Simulation summary

At the DFT (LDA) level, L11 NiCu (space group R-3m) shows a mean Fermi velocity of 3.692 10⁵ m/s.
At the DFT (r2SCAN) level, ordered Zn$_{0.5}$Cd$_{0.5}$Ga$_{0.5}$Al$_{1.5}$O$_{4}$ (space group R3m, no. 160) (under biaxial strain of -0.75% in the (0001) plane) shows a volume of 10.1 Å³ per atom.
According to PET-OMAD-S (machine-learned potential), PtPd$_{2}$Ni$_{3}$Si$_{3}$ (platinum palladium nickel silicide) (space group Amm2, no. 38) (under biaxial strain of -1.6% in the (010) plane) has a volume of 12.2 Å³ per atom.
At the DFT (PBE) level, Sc$_{2}$AlN$_{3}$ (scandium aluminum nitride) (space group C2/m, no. 12) shows a transverse speed of sound in a polycrystal of 6.108 km/s and an elastic Debye temperature of 913.2 K.
At the DFT (PBE) level, ordered Ga$_{0.5}$Al$_{0.5}$ (space group Aem2, no. 39) shows a bulk modulus of 58 GPa.
At the DFT (PBEsol) level, SnGe7Si4 (space group P3m1) (+1% biaxial strain in the (0001) plane) shows a strain normal to the (0001) plane of -0.395 %.
At the BLYP level, HfGeO4 (space group P-4m2) shows a formation energy of -2.36 eV per atom.
According to DFT (PBEsol), K$_{3}$TaNb$_{2}$O$_{9}$ (potassium tantalum niobium oxide) (space group P4/mmm, no. 123) (remark: doubtful) has a hole mass (harmonic mean over directions) of 1.458 m_e.
At the DFT (LDA) level, Sn3ZnO4 (space group Cmmm) shows a density of states within about 0.2 eV of the Fermi level of 0.257 states/eV per atom.
According to vdW-DF2, Ba$_{2}$InNbO$_{6}$ (barium indium niobium oxide) (space group P4/mmm, no. 123) (under biaxial strain of +0.5% in the (001) plane) has a mean electron effective mass of 0.47 electron masses.
According to DFT (PBEsol), the Mo-Ga compound Mo$_{3}$Ga (space group Cmmm, no. 65) has a density of states within about 0.2 eV of the Fermi level of 0.580 states/eV per atom and a mean Fermi velocity of 5.480 10⁵ m/s.
At the DFT (r2SCAN) level, Sr$_{2}$HfFeO$_{6}$ (strontium hafnium iron oxide) (space group Fm$\bar{3}$m, no. 225) (under biaxial strain of +1.6% in the (001) plane) shows a mean in-plane stress, positive in tension of 0.098 GPa.
According to PET-MAD-S 1.6 (machine-learned potential), ordered Mg$_{0.2}$Zn$_{0.8}$S (space group I$\bar{4}$, no. 82) has a formation energy of -1.15 eV per atom.
According to vdW-DF-cx, Ba$_{2}$TiTaO$_{6}$ (barium titanium tantalum oxide) (space group P4/mmm, no. 123) (under biaxial strain of -1.5% in the (001) plane) has a calculated band gap of 0.00 eV.
At the revPBE+D3(BJ) level, ordered Sn$_{0.2}$Si$_{0.8}$C (space group R3m, no. 160) shows a mean electron effective mass of 0.38 electron masses.
According to DFT (PBEsol), KPb$_{2}$PCl$_{2}$ (space group P$\bar{6}$m2, no. 187) (pressure: 8 GPa) has a change in volume of -15.03 %.
At the GLLB-SC level, tetragonal PbTiO3 (space group P4mm) shows a calculated smallest direct gap of 3.658 eV.
According to DFT (PBEsol), Mn4Co4CN (space group P4/mmm) (at 1.5 GPa) has a net magnetic moment of 1.37 μB per atom.
At the PET-OMat-S (machine-learned potential) level, ZrNbCN (space group P3m1) shows a formation energy of -1.05 eV per atom.
According to PET-OMAD-S (machine-learned potential), ordered In$_{0.75}$Al$_{0.25}$N (space group Pm, no. 6) (uniaxial strain ε = +1% along [100]) has an energy relative to the unstrained cell of 1.002 meV/atom and a uniaxial stress, positive in tension of 2.248 GPa.
At the TPSS level, HfZrTiGeO$_{8}$ (space group I$\bar{4}$, no. 82) shows a calculated band gap of 3.32 eV.
At the DFT (PBE) level, the Pd-Ni-Ag compound PdNiAg$_{2}$ (space group Pmmm, no. 47) (+1.6% biaxial (010) strain at constant perpendicular cell length) shows a density of states within about 0.2 eV of the Fermi level of 1.018 states/eV per atom, a spin polarisation near the Fermi level of -59.97 %, a largest spin moment on one atom of 0.475 μB, an energy relative to the unstrained cell of 6.292 meV/atom and a mean in-plane stress, positive in tension of 3.901 GPa.
In the lab, NbN (Fm-3m) shows a C44 of 117 GPa (295 K, neutron scattering), a Poisson's ratio of 0.26 (sound velocity) and a Debye temperature of 363 K (calorimetric, heat capacity). In the lab, NbN (hexagonal epsilon-NbN, P63/mmc) shows a longitudinal speed of sound of 8.77 km/s (ceramic, 300 K, ultrasonic interferometry) and a transverse speed of sound of 4.91 km/s (ceramic, 300 K, ultrasonic interferometry). According to r2SCAN+SOC, δ-NbN has an elastic constant C44 of 74.34 GPa, a Poisson's ratio (Hill average) of 0.327, a longitudinal speed of sound in a polycrystal of 7.733 km/s, a transverse speed of sound in a polycrystal of 3.925 km/s and an elastic Debye temperature of 593.9 K.
At the DFT (PBEsol) level, In2Ga3P2As3 (space group Imm2) (at 4 GPa) shows a longest distance from Ga to its first shell of neighbours of 2.421 Å and a change in volume of -5.072 %.
At the DFT (PBE) level, Mg2SnSiO6 (space group R3) (+1.5% biaxial strain in the (0001) plane) shows a volume of 10.5 Å³ per atom.
As measured, unstrained ZnS (F-43m) has a highest zone-centre phonon of 277.5 cm⁻¹ (16 K, Raman scattering). According to DFT (PBEsol), wurtzite ZnS (under biaxial strain of +0.75% in the (10$\bar{1}$0) plane) (remark: without LO-TO splitting) has a highest zone-center phonon frequency of 331 cm⁻¹.
According to DFT (PBE), HfZrMo4 (space group F-43m) (-1% uniaxial strain along [001]) has a volume of 18.2 Å³ per atom.
At the DFT (PBEsol) level, Sn$_{2}$CSi (space group P3m1, no. 156) (uniaxial strain ε = +1.2% along [0001]) shows a density of states within about 0.2 eV of the Fermi level of 0.198 states/eV per atom, a mean Fermi velocity of 4.149 10⁵ m/s, an energy relative to the unstrained cell of 1.456 meV/atom and a uniaxial stress, positive in tension of 1.799 GPa.
At the DFT (PBE) level, SnGeTe2 (space group Pm) (+1% biaxial strain in the (001) plane) shows an energy relative to the unstrained cell of 1.451 meV/atom and a mean in-plane stress, positive in tension of 0.814 GPa.
According to MACE-MPA-0 (machine-learned potential), Ga$_{2}$BAs$_{3}$ (space group Imm2, no. 44) (-3% biaxial (010) strain at constant perpendicular cell length) has an energy relative to the unstrained cell of 20.03 meV/atom and a mean in-plane stress, positive in tension of -5.647 GPa.
At the rSCAN level, IrNiSi$_{2}$ (iridium nickel silicide) (space group Pmn2$_{1}$, no. 31) (under biaxial strain of -3% in the (001) plane) shows a density of states within about 0.2 eV of the Fermi level of 0.162 states/eV per atom.
According to WC, ordered W$_{0.75}$Mo$_{0.25}$Si$_{2}$ (space group C2/m, no. 12) has a density of states within about 0.4 eV of the Fermi level of 0.126 states/eV per atom.